Simulation summary

At the PBEsol level, Rh₄GaGe₃ (R3) shows a density of states within about 0.2 eV of the Fermi level of 0.608 states/eV per atom.

At the MEAM (force field) level, Pt₂Al (Pnma) (+1.5% biaxial strain in the (100) plane, other dimensions held) shows an energy relative to the unstrained cell of 10.26 meV/atom and a mean in-plane stress, positive in tension of 7.334 GPa.

According to MACE-MPA-0 (machine-learned potential), BaLuCuAlO₅ (P4mm) has a lowest optical phonon at the zone centre (negative if imaginary) of 80.09 cm⁻¹.

According to PBEsol, CsLi₂I₃ (P4̄m2) has an electron effective mass of 0.32 m_e.

At the GFN1-xTB (tight binding) level, GaAl₄As₅ (I4̄m2) shows a shear modulus (Hill average) of 28.20 GPa, a Young's modulus (Hill average) of 73.85 GPa, a Poisson's ratio (Hill average) of 0.309, a Vickers hardness (empirical estimate) of 4.259 GPa, a longitudinal speed of sound in a polycrystal of 4.966 km/s and a transverse speed of sound in a polycrystal of 2.609 km/s.

At the optB86b-vdW level, hexagonal La₂O₂S (+3% biaxial strain in the (0001) plane) shows a volume of 20.2 Å³/atom. In the lab, unstrained La2O2S (P-3m1) shows a volume of 19.70 Å³/atom (diffraction).

According to optB88-vdW, Mn₄FePtNi₄ (P4mm) (-0.8% biaxial strain in the (001) plane) has a magnetic moment of 1.97 μB/atom.

At the PET-OMat-S (machine-learned potential) level, Co₂Mo₂Si₃Ge (P4mm) shows a formation energy of -0.15 eV/atom.

At the PET-MAD-S 1.6 (machine-learned potential) level, Si₃As₄ (P4̄3m) (-3% uniaxial strain along [111]) shows an energy relative to the unstrained cell of 8.077 meV/atom and a uniaxial stress, positive in tension of -3.936 GPa.

At the MACE-MPA-0 (machine-learned potential) level, NdY2O4Cl (P4/mmm) shows an elastic constant C11 of 173.2 GPa, an elastic constant C12 of 49.71 GPa, an elastic constant C13 of 5.42 GPa, an elastic constant C33 of 50.45 GPa and an elastic constant C44 of -41.34 GPa.

At the r²SCAN level, Na₂TlNbO₄ (I4̄2m) (+2% biaxial strain in the (110) plane) shows an electron effective mass of 0.66 m_e.

At the PBEsol level, Co₃Cu (Pmmn) shows a density of states within about 0.2 eV of the Fermi level of 0.984 states/eV per atom, a spin polarisation near the Fermi level of -70.33 % and a largest spin moment on one atom of 1.691 μB.

According to PBEsol, Cr₄Al₂SiC (P6̄m2) (at 6 GPa) has a change in volume of -3.486 %.

According to r²SCAN, Nb₃Si₅C₈ (P3m1) (+1.2% uniaxial strain along [1-100]) has a volume of 11.9 Å³/atom.

According to HSE06+D3, VPO₅ (P4/nmm) has a theoretical smallest direct gap of 3.390 eV and a median energy of the optical transitions of 8.672 eV.

At the r²SCAN level, HfTiPtS6 (P3m1) (remark: doubtful: it includes the strain energy of another functional's geometry) shows a formation energy of -1.25 eV/atom.